Q: What does HSEsol give for YPt3P (P4mm, #99) (-1% biaxial strain parallel to (001))?
A: The theoretical E_gap is 0.00 eV.

Q: What does PBEsol give for PdAlSn (F-43m, #216)?
A: The V/N is 19.3 Å³ per atom.

Task: estimate the MACE-MPA-0 (machine-learned potential) result for Pd2InAl (P4/mmm).
Answer: c44 40.40 GPa, ν_H 0.369, v_L (polycrystal) 4.270 km s⁻¹, transverse acoustic velocity v_T in polycrystalline form 1.943 km s⁻¹ and elastic-constant Debye temperature T_D 257.8 K

Task: estimate the v2-sregTM result for CdBe2S2Se (Imm2, #44) (-0.8% uniaxial strain parallel to [100]).
Answer: theoretical lowest direct bandgap 1.840 eV

Q: What does LDA give for SrCa2LaNi (P4/mmm, #123)?
A: The DOS near E_F (about ±0.2 eV) is 0.794 states/eV per atom.

Q: What does HSE06 give for FrRb2Ag3Bi2 (R-3m, #166)?
A: The formation energy from the elements is -0.32 eV/atom.

Task: estimate the PBEsol result for LiHgSBr (P3m1, #156).
Answer: c13 21.22 GPa, c33 43.58 GPa, c44 6.93 GPa, ν_H 0.369, v_L (polycrystal) 3.093 km s⁻¹ and transverse acoustic velocity v_T in polycrystalline form 1.410 km s⁻¹

Q: What does SevenNet-l3i5 (machine-learned potential) give for CaSnS2 (P4/mmm)?
A: The formation energy from the elements is -1.26 eV/atom.

Q: What does MACE-MPA-0 (machine-learned potential) give for V10InGa (C2/m, #12)?
A: The V/N is 14.1 Å³ per atom.

Q: What does HSE12s give for BaAlIn2Ge (Imm2, #44)?
A: The DOS near E_F (about ±0.2 eV) is 0.286 states/eV per atom.

Task: estimate the r2SCAN result for Ni3In2Se2 (R-3m) (-2.25% biaxial strain in the (11-20) plane, other dimensions held).
Answer: DOS near E_F (about ±0.2 eV) 0.484 states/eV per atom, total energy per atom referenced to zero strain 11.01 meV atom⁻¹ and average in-plane stress (tensile positive) -4.920 GPa

Task: estimate the r2SCAN result for BaBi5 (C2/m, #12).
Answer: V/N 35.3 Å³ per atom

Task: estimate the PBEsol result for Y2Tl2TeS3 (Cm, #8).
Answer: harmonic average of the effective mass of holes over crystal directions 0.537 m₀, shear modulus (VRH average) 24.84 GPa, Young's modulus E in the Hill approximation 62.69 GPa, highest zone-center phonon frequency of the computed cell 255.3 cm^-1, energy relative to the composition-weighted average of YTlTe2 and YTlS2 in their R-3m forms 15.00 meV atom⁻¹ and ν_H 0.262

Q: What does HSE06 give for In2Al3P2Sb3 (R3m, #160)?
A: The formation energy from the elements is -0.29 eV/atom.

Q: What does HSE06 give for Ag4Cd2Si2SeS7 (Pm, #6)?
A: The theoretical density is 4.603 g/cc, the nearest-neighbor distance averaged over all atoms is 2.295 Å, the unit-cell edge length a is 6.652 Å, the length of lattice vector b is 7.716 Å, the c lattice constant is 7.140 Å and the angle β between the conventional lattice vectors a and c is 90.59 °.

Task: estimate the HISS result for Mo2CoP (Amm2, #38) (keeping the Ta2CoP lattice).
Answer: theoretical E_gap 0.00 eV

Task: estimate the r2SCAN result for Cu2AgC3N3S3 (Cm, #8).
Answer: formation energy from the elements 0.13 eV/atom

Q: What does r2SCAN give for Ag2ZnSiO4 (Pc, #7) (-3% biaxial strain parallel to (001)) (remark: without LO-TO splitting)?
A: The highest phonon wavenumber at q = 0 (without LO–TO splitting) is 945 cm^-1.

Task: estimate the TM result for L12 TiNi3 (Pm-3m).
Answer: V/N 11.3 Å³ per atom
In experiments on TiNi3 (P63/mmc), the volume is 11.67 Å³/atom (diffraction).

Q: What does PBEsol give for MgZn4Te5 (I-4)?
A: The theoretical lowest direct bandgap is 1.437 eV.

Q: What does r2SCAN give for Sr2Zn3O5 (Immm, #71)?
A: The m_e* is 0.32 m₀.

Task: estimate the PBEsol result for LuNi4Ge (F-43m, #216).
Answer: incompressibility 164 GPa

Task: estimate the r2SCAN result for VWSe2Te2 (P-6m2, #187).
Answer: maximum local spin moment 1.113 Bohr magnetons

Task: estimate the SevenNet-l3i5 (machine-learned potential) result for Rb2Na2ThO4 (C2/m) (remark: without LO-TO splitting).
Answer: highest phonon wavenumber at q = 0 (without LO–TO splitting) 495 cm^-1